Calculated properties

Calculations on LuScSe₂ (No. 123) with HISS+SOC yield a mean atomic volume of 21.1 Å3/atom. Calculations on InGa₃P₃As (No. 156) with DFT (LDA) yield a mean atomic volume of 21.7 Å3/atom. Calculations on CaAg₃Ga (No. 107) with PET-OMat-S (machine-learned potential) yield a mean atomic volume of 21.7 Å3/atom. With mBEEF, we obtain for Pt₅In (No. 189) a mean atomic volume of 15.4 Å3/atom. With HISS, we obtain for Co₃Si (No. 221) ((111) biaxial strain, ε = -0.75%) a mean atomic volume of 11.4 Å3/atom. With HSE12s, we obtain for RuAl₇ (No. 47) a mean atomic volume of 15.2 Å3/atom. With hybrid DFT (HSE06), we obtain for Ag₂TeI₄ (No. 87) ((100) biaxial strain, ε = +0.8%) a mean atomic volume of 40.4 Å3/atom. Calculations on ScRhNiIn (F-43m) with vdW-DF-cx yield a mean atomic volume of 15.7 Å3/atom. Measurements on unstrained SiC (P63mc) find a volume of 10.34 Å³/atom (diffraction). Calculations on wurtzite carborundum (uniaxial [1-100] strain of -1.2%) with DFT (PBEsol) yield a mean atomic volume of 10.2 Å3/atom. Calculations on TaNbRuCu (No. 10) with MACE-MPA-0 (machine-learned potential) yield a mean atomic volume of 15.4 Å3/atom. With PET-OMat-S (machine-learned potential), we obtain for Hf₄C₂SbTe (No. 187) a mean atomic volume of 17.6 Å3/atom. In experiments on GaN (P63mc), the volume is 11.52 Å³/atom (diffraction). With PET-OMAD-S (machine-learned potential), we obtain for zinc-blende gallium mononitride a mean atomic volume of 11.4 Å3/atom.